[r²SCAN] zinc-blende CdS [F-43m] (remark: without LO-TO splitting): ω_max(Γ) = 228 cm⁻¹; vs experiment: CdS (F-43m): highest zone-centre phonon 246 cm⁻¹ (film, 4.1 nm, 100 K, in situ resonant Raman)
[GGA-PBEsol] LaSc2In2Ga [I4/mmm]: E_f = -0.52 eV per atom
[GGA-PBEsol] SrHfO3 [Imma], on the lattice of SrPtO3 (remark: without LO-TO splitting): ω_max(Γ) = 895 cm⁻¹
[r²SCAN] hexagonal YScCO [P6₃mc], on the lattice of YAlCO: lowest optical-branch frequency at the BZ center (negative for an imaginary mode) = 78.58 cm⁻¹, one-third of the trace of the high-frequency dielectric tensor = 7.732, long-wavelength index of refraction (isotropic average) = 2.781
[r2SCAN+D3(BJ)-ATM] trigonal Mg₂H₂O₃ [P3̄m1], -2% uniaxial strain along [11-20]: strain energy per atom = 2.208 meV per atom, σ (uniaxial, tension positive) = -4.289 GPa
[HSE12] monoclinic NaGaAs [C2/m]: calculated band gap = 0.85 eV
[PBEsol+DMFT] cubic MnAl₄ [Im3̄m]: largest paramagnetic-state d-shell local moment at long times = 0.614 μ_B, highest instantaneous on-site magnetic moment of the d electrons = 1.968 μ_B, quasi-particle mass in units of the bare band mass = 1.485
[GGA-PBEsol] rhombohedral CsKPdH₂ [R3m]: Debye characteristic temperature from elastic data = 130.0 K
[r²SCAN] Zn5Al2S8 [I-4m2]: E_f = -1.08 eV per atom
[HISS] hexagonal CoB [P6₃/mmc]: DOS near E_F (about ±0.2 eV) = 0.102 states/eV per atom
[HSE] monoclinic GaAl₄Sb₅ [Cm]: lowest optical-branch frequency at the BZ center (negative for an imaginary mode) = 58.85 cm⁻¹
[OFR2] hexagonal HfTi₂B₆ [P6/mmm]: E_f = -1.04 eV per atom